Within HSE06@PBE, a 2D form of rhombohedral cadmium dichloride (R-3m, no. 166) (2 layers thick) is found to have a calculated bandgap of 5.02 eV. As measured, bulk CdCl2 (R-3m) has a band gap of 6.4 eV (single crystal, near-normal-incidence reflectance).

hexagonal C1 N4 Ta2 W3 (P-6m2, no. 187) was studied in PBEsol, where its lattice parameter along the a axis equals 2.904 Å and its unit-cell parameter c equals 14.30 Å.

Within LDA, a K-on-Na substitution in rhombohedral Li1 Na1 O6 Ta2 (R3, no. 146) (site fraction 1/4) is found to have a calculated widest band gap in the vicinity of the Fermi level of 3.131 eV and a calculated HOMO-LUMO energy gap ΔEHL of 3.131 eV.

A (11-20)-oriented surface of rhombohedral Ba1 C1 Cl1 Hf1 (R3m, no. 160) (5.4 Å thick) was studied in PBE, where its E_vac − EF equals 1.96 eV.

Within r2SCAN+rVV10, a Sb-on-Ge substitution (next to 4 Ge) in monoclinic Ge2 Si3 (C2/m, no. 12) (site fraction 1/12) (remark: doubtful: it includes the strain energy of another functional's geometry) is found to have a substitutional energy of 1.19 eV.

monoclinic Si4 Ta1 Ti1 (C2/m, no. 12) was studied in r2SCAN, where its N(E) within ~0.4 eV of EF equals 0.385 states/eV per atom.

Within PBE, a (100)-oriented surface of orthorhombic Ni1 Sn1 Ti2 (Ama2, no. 40) (6.8 Å thick) is found to have a surface energy per unit area of 1.27 J m⁻².

A (001)-oriented surface of monoclinic diindium trioxide (C2/m, no. 12) (19.8 Å thick) was studied in PBEsol, where its average nearest-neighbor distance ⟨dNN⟩ equals 2.115 Å, its vertical distance between the film's topmost and bottommost nuclei equals 17.66 Å and its smallest interatomic separation equals 2.065 Å.

Within MACE-MPA-0 (machine-learned potential), a 2D form of B2 N1 P1 is found to have a frequency of the highest optical mode at Γ in the computed cell of 956.1 cm⁻¹.

Within PBE, Mo substituting for Nb in HfNbW2C3 (R3m) (1 in 4) is found to have a substitutional energy of 0.67 eV.

A Ge-on-Al substitution (next to 5 Al and 6 Cu) in triclinic Al1 Cu1 (P-1, no. 2) (site fraction 1/15) was studied in PBEsol, where its N(E) within ~0.4 eV of EF equals 0.228 states/eV per atom.

The (11-20) surface of NiAs-type CrTe (P63/mmc) (6.0 Å film) was studied in SevenNet-0 (machine-learned potential), where its surface energy per unit area equals 0.52 J m⁻².

Within PBE, the (010) surface of TiPtSi2 (Pmc21) (14.0 Å film) is found to have a N(E) within ~0.2 eV of EF of 0.615 states/eV per atom.

Within PBE, cubic cobalt sulfoantimonide (P2_13, no. 198) is found to have a ΔHf of -0.36 eV/atom.

Within LDA, a neutral Ga-site vacancy in rhombohedral Ga1 O4 Sc1 Zn1 (R3m, no. 160) (28-atom supercell) is found to have a total magnetic moment per cell of 2.999 μB and a highest spin magnetic moment among all atomic sites of 0.256 μB.

Within HSE06, a neutral Zn-site vacancy (4-fold site) in hexagonal O8 Sn3 Zn2 (P6_3mc, no. 186) (26-atom supercell) is found to have a calculated widest band gap in the vicinity of the Fermi level of 1.569 eV, a calculated HOMO-LUMO energy gap ΔEHL of 1.427 eV, a total magnetic moment per cell of 2 μB and a highest spin magnetic moment among all atomic sites of 0.528 μB.

Within revPBE+D3, a neutral Zn-site vacancy in cubic spinel zinc gallium oxide (28-atom simulation cell, with respect to the elemental phases) (remark: doubtful: it includes the strain energy of another functional's geometry) is found to have an E_f of 7.52 eV.

Within PET-MAD-S 1.6 (machine-learned potential), HfRe2 (P63/mmc) is found to have a cell volume per atom of 17.0 Å³ per atom.

A (11-20)-oriented surface of hexagonal Al6 Lu1 Th1 (P-6m2, no. 187) (12.6 Å thick) was studied in r2SCAN+D3(BJ)-ATM, where its calculated bandgap equals 0.00 eV.

Within LDA, a (010)-oriented surface of monoclinic Ge1 O4 Si1 (P2_1/c, no. 14) (6.5 Å thick) (remark: doubtful: it includes the strain energy of another functional's geometry) is found to have a surface energy per unit area of 1.57 J m⁻².

Within PBE, a (100)-oriented surface of monoclinic Co3 Cu2 Ni1 (C2/m, no. 12) (8.3 Å thick) is found to have a total magnetic moment per atom of 0.97 μB/atom.

Within PBEsol, a (0001)-oriented surface of hexagonal Pb1 Ti3 (P6_3/mmc, no. 194) (9.5 Å thick) is found to have a surface energy per unit area of 1.56 J m⁻².

A (100)-oriented surface of orthorhombic Al2 Ga2 In1 P5 (Imm2, no. 44) (7.8 Å thick) was studied in PBE+D3, where its E_vac − E_VBM equals 5.23 eV.

Within PBE+D3(BJ), trigonal Hf1 Se1 Te1 (P3m1, no. 156) is found to have a lattice parameter along the a axis of 3.792 Å, a unit-cell parameter c of 6.374 Å, a crystal density of 8.054 g/cm3, an average nearest-neighbor distance ⟨dNN⟩ of 2.733 Å and a mean layer spacing of 6.374 Å.